DFT results

[r²SCAN] CaCoSn3 [Pm-3m]: density = 6.07 g/cm³, energy above competing phases = 319 meV/atom, cohesive energy = 3.33 eV/atom, states at Fermi level = 0.46 per eV per atom
[DD-r²SCANH with spin-orbit coupling] Ba2SrWO6 [R-3]: excess of the least direct gap over the band gap by DD-r2SCANH = 0.00 eV
[r²SCAN] triclinic Li₂(NH₃)CN₂ [P1]: electronic permittivity = 2.43
[r²SCAN] scheelite-type NaTcO₄: electronic permittivity = 3.05, lowest optical vibration = 99 cm⁻¹, highest vibration at Γ, with the longitudinal shift = 966 cm⁻¹, frequency of Na in step with its own copies = 142 cm⁻¹
[r²SCAN] hexagonal ZrNiAl intermetallic [P-62m]: density = 6.18 g/cm³, energy above competing phases = -63 meV/atom, cohesive energy = 5.32 eV/atom, states at Fermi level = 0.34 per eV per atom
[r²SCAN] tetragonal Ca₃Hg₂ intermetallic [P4/mbm]: net magnetic moment = 0.00 μB per atom
[r²SCAN+rVV10] monoclinic RbGeI₃ [Cc]: static dielectric constant = 11.6
[HSE] tetragonal CsMn₄As₃ (cesium manganese arsenide) [P4/mmm]: calculated least direct gap = 1.16 eV
[r²SCAN+rVV10] monoclinic SiCl₂ [P2₁/m]: net magnetic moment = 0.00 μB per atom
[r²SCAN] monoclinic Dy₃Sc₂S₆ (dysprosium scandium sulfide) [C2/m]: volume = 21.3 Å³ per atom
[r²SCAN] hexagonal BiHg₃S₄Cl [P6₃mc]: formation energy = -0.36 eV per atom
[r²SCAN+rVV10] rhombohedral PbGeTe₂ [R3m]: density = 7.29 g/cm³, energy above competing phases = 47 meV/atom, cohesive energy = 3.27 eV/atom
[r²SCAN] rhombohedral LuAuO₂ (lutetium gold oxide) [R-3m], temperature: 300: lattice thermal conductivity in its best direction at 300 K by the Boltzmann equation in r2SCAN = 8.01 W/(m K), lattice thermal conductivity in its worst direction at 300 K by the Boltzmann equation in r2SCAN = 6.05 W/(m K), ratio of the best direction's lattice thermal conductivity to the worst's at 300 K by the Boltzmann equation in r2SCAN = 1.32, mean lattice thermal conductivity with one isotope of each element at 300 K by the Boltzmann equation in r2SCAN = 7.36 W/(m K), mean width of the phonons, as a share of their frequency, at 300 K by the Boltzmann equation in r2SCAN = 3.6 %, share of the lattice thermal conductivity that is tunnelling between modes at 300 K by the Boltzmann equation in r2SCAN = 2 %
[r²SCAN+rVV10] monoclinic RbTa(PO₄)₂ [C2/m]: lowest optical vibration at Γ = 58 cm⁻¹, highest vibration at Γ, with the longitudinal shift = 1297 cm⁻¹
[r²SCAN, from the Fermi surface] L21 Ru₂MnSi: mean plasma frequency = 3.88 eV
[r²SCAN] MgAl3B2 [P3m1]: volume = 13.2 Å³ per atom
[r²SCAN] Mg3In [I4/mmm]: density = 3.51 g/cm³, energy above competing phases = -5 meV/atom, cohesive energy = 1.99 eV/atom, states at Fermi level = 0.32 per eV per atom
[phonons alone in PBEsol, at 300 K] tetragonal Zr₂Si₂SbTe [P4mm]: mean free path of electrons at 300 K = 13.1 nm
[r²SCAN+rVV10] orthorhombic ScBC [Cmcm]: density = 3.50 g/cm³, energy above competing phases = 81 meV/atom, cohesive energy = 6.72 eV/atom, states at Fermi level = 0.17 per eV per atom
[r²SCAN+rVV10] hexagonal HfBr₃ (hafnium bromide) [P6₃/mcm]: density = 5.82 g/cm³
[HSE] monoclinic ordered Cs₀.₅Rb₀.₅PH₂ [Pm]: calculated least direct gap = 2.87 eV, density = 2.31 g/cm³, energy above competing phases = 4 meV/atom
[r²SCAN] monoclinic ZrGeTe₃Se [P2₁/m], temperature: 300, carriers: holes, doping: 18: share of polar phonons in the pure crystal's scattering of holes at 300 K = 90 %, rate at which polar phonons scatter holes in the pure crystal at 300 K = 27.6 per ps, electronic permittivity, as AMSET was given it = 12.8
[r²SCAN] orthorhombic NaCuZrS₃ (sodium copper zirconium sulfide) [Cmcm]: mean electron effective mass = 0.82 electron masses
[r²SCAN+rVV10] SbOF [P21]: volume = 16.3 Å³ per atom [observed: SbOF (Pnma): volume 16.62 Å³/atom (diffraction)]
[HSE] trigonal Mg₂SnAs₂ (magnesium tin arsenide) [P-3m1] (remark: without LO-TO splitting): highest zone-center phonon frequency = 269 cm⁻¹
[r²SCAN, of the electrons alone, at long wavelengths] anti-Ruddlesden-Popper Na₄OI₂: refractive index = 1.792, birefringence = 0.001
[r²SCAN with spin-orbit coupling] rhombohedral PdSbPo [R3]: mean spin splitting at the Fermi level in r2SCAN = 108 meV
[HSE] Pb2ZnTeO6 [R3]: calculated least direct gap = 3.40 eV
[r²SCAN] rhombohedral KIn(SO₄)₂ [R-3]: highest vibration at Γ, without the longitudinal shift = 1290 cm⁻¹, strongest Raman line between 120 and 400 cm⁻¹ = 317 cm⁻¹, scattering efficiency of the strongest Raman line between 120 and 400 cm⁻¹ = 101.0 10⁻⁹ per cm and steradian, scattering efficiency of all the Raman lines between 120 and 400 cm⁻¹, longitudinal ones aside = 129.6 10⁻⁹ per cm and steradian, share of the strongest Raman line between 120 and 400 cm⁻¹ in the spectrum's area = 38 %
[r²SCAN+rVV10] hexagonal Tl₃TaO₄ (thallium tantalum oxide) [P6₃/m]: volume = 23.3 Å³ per atom
[HSE] cubic Ra₂YSbO₆ [Fm-3m]: calculated least direct gap = 5.44 eV
[r²SCAN] tetragonal Li₄TcO₅ (lithium technetium oxide) [I4/m]: formation energy = -1.97 eV per atom